1. In15 O56 Sn16 Tl1 in R-3m, rhombohedral: DFT (r2SCAN) cell volume per atom 12.2 Å³ per atom
2. Na5 S8 V1 W1 in P-4, tetragonal: DFT (r2SCAN) cell volume per atom 23.9 Å³ per atom
3. K1 Sb2 Sn2 in C2/m, monoclinic: r2SCAN+rVV10 cell volume per atom 33.4 Å³ per atom
4. As2O3 in R-3c: DFT (r2SCAN) cell volume per atom 18.0 Å³ per atom [experimental value: As2O3 (P21/c): volume 15.30 Å³/atom (diffraction)]
5. Mo7 N13 in P-3m1, trigonal: r2SCAN+rVV10 cell volume per atom 9.5 Å³ per atom
6. B2 ScCu in Pm-3m: DFT (r2SCAN) cell volume per atom 16.9 Å³ per atom [experimental value: volume 17.26 Å³/atom (diffraction)]
7. O48 Sb1 Sn15 Tc1 Zr7 in P1, triclinic: DFT (r2SCAN) cell volume per atom 12.2 Å³ per atom
8. Sn2 Ti1 in P6<sub>2</sub>22, hexagonal: hybrid DFT (HSE06) cell volume per atom 20.5 Å³ per atom
9. Os2 P2 Th1 in P3<sub>2</sub>21, trigonal: r2SCAN+rVV10 cell volume per atom 17.9 Å³ per atom
10. Ba8Cu4(AsO4)7(PO4) in Pm: r2SCAN+U cell volume per atom 17.1 Å³ per atom
11. Ag1 C18 Si17 Ta36 in P-6m2, hexagonal: DFT (r2SCAN) cell volume per atom 13.8 Å³ per atom
12. Ag1 Cs1 K1 Nb1 S4 in C2/c, monoclinic: DFT (r2SCAN) cell volume per atom 30.5 Å³ per atom